RbNbB2O6 (Pc): theory against experiment

Volume: calculated: r²SCAN 13.89 Å³/atom | lab: 13.71 Å³/atom (diffraction)